Calculated properties

PBE0+D3(BJ)-ATM predicts that anatase-type ZrO₂ has a calculated energy band gap of 6.33 eV. In experiments on ZrO2 (phase not stated), the band gap is 5.6 eV.
GFN1-xTB (tight binding) predicts that PbSi₅C₆ in P31m has a calculated energy band gap of 2.79 eV.
WC predicts that NiCuSn₂ in Pnnm has a calculated energy band gap of 0.00 eV.
GLLB-SC predicts that W₂Mo₂S₅Se₃ in Pm has a calculated energy band gap of 1.23 eV.
GW (G0W0@PBE) gives Cs₂HfCl₃I₃ in R3m a calculated energy band gap of 4.98 eV.
PBE+D3(BJ) predicts that Se in P3₁21 has a calculated energy band gap of 0.45 eV. In experiments on it, the band gap is 1.74 eV (hexagonal, 300 K, direct).
DFT (r2SCAN) gives CdZnSc₄O₈ in F4̄3m (strained +4.5% in shear between [110] and [001]) a calculated energy band gap of 3.51 eV.
DFT (LDA) gives LaNi₄Cu in P6̄m2 a calculated energy band gap of 0.00 eV. Measurements on LaNi4Cu (Haucke compound, P6/mmm) find a band gap of 0 eV (a metal, no gap).
DFT (PBEsol) predicts that SnGeSTe in R3m (-3.6% biaxial strain parallel to (0001)) has a calculated energy band gap of 0.00 eV.
DFT (r2SCAN) gives Hf3MoN4 in Imm2 a calculated energy band gap of 0.00 eV.
rSCAN predicts that Ni₆BSi₂ in P6̄2m (-0.5% biaxial strain parallel to (0001)) has a calculated energy band gap of 0.00 eV.
HSE06@PBE predicts that CH in P3̄m1 (strained +4.5% in shear between [112̄0] and [11̄00]) (remark: doubtful: differences from other cells or methods may come from unequal k-meshes, smearings or other settings) has a calculated energy band gap of 4.60 eV.
DFT (PBE) gives YSi₂NbO₈ in I4̄m2 a calculated energy band gap of 2.63 eV.
DFT (PBEsol) predicts that ScVZn₂ in P4/mmm (strained +3.6% in shear between [100] and [001]) has a calculated energy band gap of 0.00 eV.
DFT (PBEsol) predicts that Nb₂Mo in P3̄m1 has a calculated energy band gap of 0.00 eV.
GW (G0W0@PBEsol) gives SnGeO₄ in Pmn2₁ a calculated energy band gap of 2.09 eV.
PBE0 gives 3C-SiC in F4̄3m a calculated energy band gap of 3.25 eV. Experimentally, it has a band gap of 2.36 eV (3C, approximate).
DFT (PBE) predicts that SnSi₉ in I4̄m2 (ε = +1% along [001], all other strain components zero) has a calculated energy band gap of 0.31 eV.
HSE06@PBE predicts that AlB₇N₈ in P6̄m2 has a calculated energy band gap of 4.17 eV.
HSE06@PBE gives MgPbO₂ in P4mm a calculated energy band gap of 2.68 eV.
DFT (PBEsol) gives HfN in P6₃/mmc (-1.2% axial strain in the [0001] direction) a calculated energy band gap of 0.00 eV. Experiment gives unstrained HfN (Fm-3m) a band gap of 0 eV (a metal, no gap).
SCAN predicts that AlB₃N₄ in Pmm2 (pressure: 1 GPa) has a calculated energy band gap of 2.63 eV.
DFT (LDA) predicts that HfZr2S3Se3 in P3m1 (-4.5% uniaxial strain along [11-20]) has a calculated energy band gap of 0.00 eV.
hybrid DFT (HSE06) predicts that Hg₂ZnSeTe₂ in I4̄m2 has a calculated energy band gap of 0.33 eV.